DFT results

Within DFT-LDA, SnZrNb2S8 (tin zirconium niobium sulfide) (space group P3m1, #156) is found to have a density of states N(E) averaged over approximately E_F ± 0.4 eV of 0.344 states/eV per atom.
Within r2SCAN meta-GGA, Cu2CaSr2Bi2O8 (space group I4/mmm, #139) (remark: doubtful) is found to have a density of states N(E) averaged over approximately E_F ± 0.4 eV of 0.156 states/eV per atom.
Within DFT-LDA, Sn2WMoS8 (tin tungsten molybdenum sulfide) (space group Pmm2, #25) is found to have a density of states N(E) averaged over approximately E_F ± 0.4 eV of 0.338 states/eV per atom.
CoNiCuAl3 (space group Pm) (-0.75% biaxial strain in the (010) plane) was studied in GGA-PBEsol, where its density of states N(E) averaged over approximately E_F ± 0.4 eV equals 0.423 states/eV per atom, its spin polarisation near the Fermi level equals -5.61 %, its largest atomic spin magnetic moment equals 0.403 μB, its strain energy E_s equals 0.735 meV atom⁻¹ and its average in-plane normal stress (+ tensile, − compressive) equals -1.289 GPa.
the Fe-Sn compound FeSn2 (space group Fmmm, #69) was studied in GGA-PBEsol, where its density of states N(E) averaged over approximately E_F ± 0.4 eV equals 0.551 states/eV per atom and its largest atomic spin magnetic moment equals 1.675 μB. Experimentally, FeSn2 (I4/mcm) has an ordered moment of 1.7 μB (for Fe, 5 K, magnetic structure in MAGNDATA).
TiV3O8 (titanium vanadium oxide) (space group P2/m, #10) (+0.5% isotropic strain within the (001) plane) was studied in GGA-PBEsol, where its density of states N(E) averaged over approximately E_F ± 0.4 eV equals 0.483 states/eV per atom, its spin polarisation near the Fermi level equals 78.88 %, its largest atomic spin magnetic moment equals 1.139 μB, its strain energy E_s equals 0.418 meV atom⁻¹ and its average in-plane normal stress (+ tensile, − compressive) equals 1.562 GPa.
Within revTPSS, Ti2RuIrO8 (space group Cmm2) is found to have a density of states N(E) averaged over approximately E_F ± 0.4 eV of 0.398 states/eV per atom, a spin polarisation near the Fermi level of 1.67 % and a largest atomic spin magnetic moment of 0.810 μB.
Within DFT-LDA, PbSi2 (lead silicide) (space group P3m1, #156) (in the SnSi2 lattice) is found to have a density of states N(E) averaged over approximately E_F ± 0.4 eV of 0.267 states/eV per atom.
Within GGA-PBEsol, Ge4S5Se2Te (space group Cm, #8) is found to have a density of states N(E) averaged over approximately E_F ± 0.4 eV of 0.290 states/eV per atom.
CrN (chromium nitride) (space group I4/mmm, #139) was studied in rVV10 (remark: doubtful), where its density of states N(E) averaged over approximately E_F ± 0.4 eV equals 0.451 states/eV per atom.
TaWMo2N4 (tantalum tungsten molybdenum nitride) (space group P3m1, #156) (uniaxially strained by -0.5% along [0001]) was studied in vdW-DF-C09, where its density of states N(E) averaged over approximately E_F ± 0.4 eV equals 0.405 states/eV per atom.
CoPd3Cu2Sn6 (space group P-3m1) (-2% uniaxial strain along [0001]) was studied in GGA-PBEsol (remark: doubtful: the average over energy may be far from the value at the Fermi level itself, and can even change the other way), where its density of states N(E) averaged over approximately E_F ± 0.4 eV equals 0.499 states/eV per atom.
Within GGA-PBE, Zr2CN (space group P3m1, #156) is found to have a density of states N(E) averaged over approximately E_F ± 0.4 eV of 0.251 states/eV per atom and an E − E(P-3m1 ordering) of -16.27 meV atom⁻¹.
Sc12MnCoTe4 (space group P-62m) (+1.5% biaxial strain in the (0001) plane) was studied in GGA-PBEsol, where its density of states N(E) averaged over approximately E_F ± 0.4 eV equals 1.034 states/eV per atom, its strain energy E_s equals 4.324 meV atom⁻¹ and its average in-plane normal stress (+ tensile, − compressive) equals 2.181 GPa.
Within GGA-PBE, MoWN2 (molybdenum tungsten nitride) (space group P-6, #174) (in the ZrWN2 lattice) is found to have a density of states N(E) averaged over approximately E_F ± 0.4 eV of 0.911 states/eV per atom.
CsW2S6 (cesium tungsten sulfide) (space group Fd-3m, #227) was studied in LAK, where its density of states N(E) averaged over approximately E_F ± 0.4 eV equals 0.452 states/eV per atom.
In3Cu5O4 (indium copper oxide) (space group Cm, #8) was studied in SCAN (remark: doubtful), where its density of states N(E) averaged over approximately E_F ± 0.4 eV equals 0.194 states/eV per atom.
Within GGA-PBE, ZrSi5C3Ge3 (space group Pm) (at 4 GPa) is found to have a density of states N(E) averaged over approximately E_F ± 0.4 eV of 0.292 states/eV per atom.
Within GGA-PBE, a sheet of NiO is found to have a density of states N(E) averaged over approximately E_F ± 0.4 eV of 0.900 states/eV per atom, a spin polarisation near the Fermi level of -48.35 % and a largest atomic spin magnetic moment of 0.871 μB.
Within GGA-PBE, TiRuNi2Si8 (titanium ruthenium nickel silicide) (space group Cmmm, #65) is found to have a density of states N(E) averaged over approximately E_F ± 0.4 eV of 0.324 states/eV per atom.
Within DFT-LDA, Ti3Cu2Al (space group Pmmn) (+1.6% uniaxial strain along [010]) is found to have a density of states N(E) averaged over approximately E_F ± 0.4 eV of 0.629 states/eV per atom, a strain energy E_s of 0.795 meV atom⁻¹ and a uniaxial stress (tension positive) of 1.340 GPa.
Within GGA-PBE, the Ni-Ag-Cu-Sn compound Ni3AgCu2Sn2 (space group Cmmm, #65) (-0.8% isotropic strain within the (100) plane) (remark: doubtful) is found to have a density of states N(E) averaged over approximately E_F ± 0.4 eV of 0.510 states/eV per atom.
Within GGA-PBE, BaTiIr6Si4 (barium titanium iridium silicide) (space group P6/mmm, #191) (remark: doubtful) is found to have a density of states N(E) averaged over approximately E_F ± 0.4 eV of 0.509 states/eV per atom.
hexagonal Laves phase Os2Zr (at a pressure of 4.5 GPa) was studied in GGA-PBEsol, where its density of states N(E) averaged over approximately E_F ± 0.4 eV equals 0.901 states/eV per atom.
Hf2ZrTaSe8 (hafnium zirconium tantalum selenide) (space group P2/m, #10) (uniaxially strained by +0.5% along [010]) was studied in DFT-LDA (remark: doubtful), where its density of states N(E) averaged over approximately E_F ± 0.4 eV equals 0.280 states/eV per atom.
Within GGA-PBE, V2NbMoO8 (space group Cmmm) (+2% biaxial strain in the (100) plane, other dimensions held) is found to have a density of states N(E) averaged over approximately E_F ± 0.4 eV of 0.522 states/eV per atom, a spin polarisation near the Fermi level of 69.21 %, a largest atomic spin magnetic moment of 1.527 μB, a strain energy E_s of 11.69 meV atom⁻¹ and an average in-plane normal stress (+ tensile, − compressive) of 8.496 GPa.
Within r2SCAN meta-GGA, VTaCN (space group P31m, #157) (uniaxially strained by +0.75% along [11-20]) is found to have a density of states N(E) averaged over approximately E_F ± 0.4 eV of 0.606 states/eV per atom, a strain energy E_s of 0.848 meV atom⁻¹ and a uniaxial stress (tension positive) of 3.650 GPa.
Ga2PbSnP2As2 (space group Cm, #8) was studied in GGA-PBEsol, where its density of states N(E) averaged over approximately E_F ± 0.4 eV equals 0.339 states/eV per atom.
TiHf2NbSe8 (titanium hafnium niobium selenide) (space group Cmm2, #35) was studied in GGA-PBEsol, where its density of states N(E) averaged over approximately E_F ± 0.4 eV equals 0.440 states/eV per atom.
HfZr2TaO8 (hafnium zirconium tantalum oxide) (space group P-4m2, #115) (-3% isotropic strain within the (100) plane) was studied in LAK (remark: doubtful), where its density of states N(E) averaged over approximately E_F ± 0.4 eV equals 0.295 states/eV per atom.
CdNi3O4 (space group C2/m) (+0.75% shear strain between [100] and [001]) was studied in GGA-PBE, where its density of states N(E) averaged over approximately E_F ± 0.4 eV equals 0.199 states/eV per atom and its largest atomic spin magnetic moment equals 1.549 μB.
Within GGA-PBE, TaSi2C3 (space group P3m1, #156) (+1% isotropic strain within the (11-20) plane) is found to have a density of states N(E) averaged over approximately E_F ± 0.4 eV of 0.291 states/eV per atom, a strain energy E_s of 3.332 meV atom⁻¹ and an average in-plane normal stress (+ tensile, − compressive) of 4.524 GPa.